Computed values

Within r2SCAN+DMFT at 600 K with a fixed double counting, Ti₂MoMn in Fm3̄m, no. 225 (double counting: fixed, bands: r2scan, kelvin: 600) is found to have a magnetic-ion share of the DMFT DOS at the gap edge where that share is smaller (0 if gapless or if a wide band sets the gap) of 0.00 %.
Within r2SCAN, ThFe₂B₂ in I4/mmm, no. 139 is found to have a mass density of 9.32 g/cm^3, an E_hull (compound itself excluded from the hull) of 61 meV atom⁻¹, a cohesive energy of the solid of 5.81 eV atom⁻¹ and a D(EF) of 0.46 per eV per atom.
CuCo₂Se₃ in P3̄m1, no. 164 was studied in r2SCAN, where its highest magnetic moment on any atom equals 1.86 μB, its Js equals 0.00 T, its magnitude of the spin polarization at the Fermi level equals 0.00 % and its energy of the lowest non-ferromagnetic order relative to the ferromagnetic state equals -150 meV per magnetic atom.
Within r2SCAN, PBr₅ in F4̄3m, no. 216 is found to have a net spin moment of 0.00 μ_B/atom.
Zr₈NbPb₃C₆ in P6₃/mcm, no. 193 (element: Pb) was studied in a learned potential, harmonic, on a structure that the potential relaxed and DFT didn't, where its MLIP-predicted lowest ω_opt(Γ) (< 0 if imaginary) equals 39 cm^-1, its ω_max(Γ) (MLIP, no LO-TO splitting) equals 620 cm^-1, its MLIP-predicted frequency of the softest cell-doubling mode (negative for an unstable mode) equals 25 cm^-1, its MLIP minimum phonon frequency ω_min (negative if imaginary, otherwise 0) equals 0 cm^-1, its phonon ω_max (MLIP) equals 627 cm^-1 and its mean phonon frequency ⟨ω⟩ (MLIP) equals 305 cm^-1.
monoclinic GaTe in C2/m, no. 12 was studied in r2SCAN, where its high-frequency dielectric constant ε∞ (r2SCAN) equals 7.82. In the lab, it shows an electronic permittivity of 6.2.
V2IrB in Cmcm was studied in PBEsol, where its G equals 128 GPa and its Young modulus equals 333 GPa.
Within r2SCAN, MgSc₃GeN₅ in Pm, no. 6 is found to have a V/N of 11.7 Å³ per atom.
ZrSi₂S₆ in C2/c, no. 15 was studied in r2SCAN+rVV10, where its V/N equals 21.7 Å³ per atom.
Within HSE06, TiGeO₄ in Cmmm, no. 65 is found to have a bulk modulus calculated with the HSE06 hybrid functional of 245 GPa, a HSE06 shear modulus G of 138 GPa and a Young's modulus calculated with HSE06 of 349 GPa.
Within r2SCAN, Y₃Ge in Pnma, no. 62 (remark: the magnetic order is undecided) is found to have a highest magnetic moment on any atom of 0.16 μB, a Js of 0.11 T, a magnitude of the spin polarization at the Fermi level of 22 % and an energy of the lowest non-ferromagnetic order relative to the ferromagnetic state of 0.6 meV per magnetic atom.
ScNbF₇ in Imma, no. 74 was studied in r2SCAN+rVV10, where its highest magnetic moment on any atom equals 0.43 μB, its Js equals 0.00 T and its energy of the lowest non-ferromagnetic order relative to the ferromagnetic state equals -1 meV per magnetic atom.
The (100) surface plane of La₃Fe₄Sn₁₃ in Pm3̄n, no. 223 was studied in r2SCAN, where its γ_surf equals 0.74 J m-2.
Within r2SCAN+U+rVV10, TiTa₂O₆ in P4₂/mnm, no. 136 is found to have a V/N of 11.7 Å³ per atom.
Ag2TiNbS4 in P21/m was studied in r2SCAN+rVV10, where its net spin moment equals 0.00 μ_B/atom.
Within r2SCAN, the (001) surface plane of TaMn in P4/nmm, no. 129 is found to have an E_vac − EF of 3.83 eV.
Within r2SCAN, thiospinel ZnCo₂S₄ is found to have a V/N of 15.7 Å³ per atom.
Within r2SCAN, Co₂VGe in Fm3̄m, no. 225 is found to have a G of 91 GPa and a Young modulus of 241 GPa.
Within r2SCAN, Y₂ThFeC₃ in P4/mmm, no. 123 is found to have a mass density of 6.95 g/cm^3, an E_hull (compound itself excluded from the hull) of 114 meV atom⁻¹, a cohesive energy of the solid of 6.24 eV atom⁻¹ and a D(EF) of 0.61 per eV per atom.
Within r2SCAN+U, Cd₂VSbO₆ in P2₁/c, no. 14 (remark: the magnetic order is undecided) is found to have a net spin moment of 0.20 μ_B/atom.
NiFe₂SiO₆ in Pnma, no. 62 was studied in r2SCAN+U, where its net spin moment equals 0.00 μ_B/atom.
Within r2SCAN+rVV10, KInSn₄S₁₀ in C2/m, no. 12 is found to have a mass density of 3.91 g/cm^3, an E_hull (compound itself excluded from the hull) of 8 meV atom⁻¹ and a cohesive energy of the solid of 3.70 eV atom⁻¹.
Fe₃Rh₄In in P4/mmm, no. 123 was studied in r2SCAN, where its E_hull (compound itself excluded from the hull) equals 18 meV atom⁻¹ and its D(EF) equals 0.63 per eV per atom.
Within r2SCAN, YAgOTe in P4/nmm, no. 129 is found to have a calculated energy band gap of 1.78 eV.
Within r2SCAN, K2Ti5Te8 in P2/m (remark: the magnetic order is undecided) is found to have a highest magnetic moment on any atom of 0.96 μB, a Js of 0.09 T and a magnitude of the spin polarization at the Fermi level of 35 %.
Within optB86b-vdW, CO2 in P42/mnm is found to have a V/N of 14.5 Å³ per atom. Experiment gives CO2 (Pa-3) a volume of 14.82 Å³/atom (150 K, diffraction).
Mn₄Ge in C2/m, no. 12 was studied in r2SCAN, where its E_f equals 0.01 eV atom⁻¹.
Within r2SCAN, the (111) surface plane of baddeleyite (ZrO₂) is found to have a γ_surf of 1.35 J m-2. Experimentally, ZrO2 (monoclinic, P21/c) has a mean surface energy of 1.9 J/m² (surface enthalpy, derived from experimental data).
Within PBEsol, LiCr₂N₃ in Imm2, no. 44 is found to have a G of 54 GPa and a Young modulus of 142 GPa.
Nb3TcO10 in C2/m was studied in r2SCAN, where its mass density equals 4.54 g/cm^3 and its cohesive energy of the solid equals 6.36 eV atom⁻¹.
Cs2BiH in I4mm was studied in r2SCAN, where its net spin moment equals 0.00 μ_B/atom.
Within r2SCAN+U, Fe3GaRh2O9 in R-3c (remark: the magnetic order is undecided) is found to have a net spin moment of 0.33 μ_B/atom.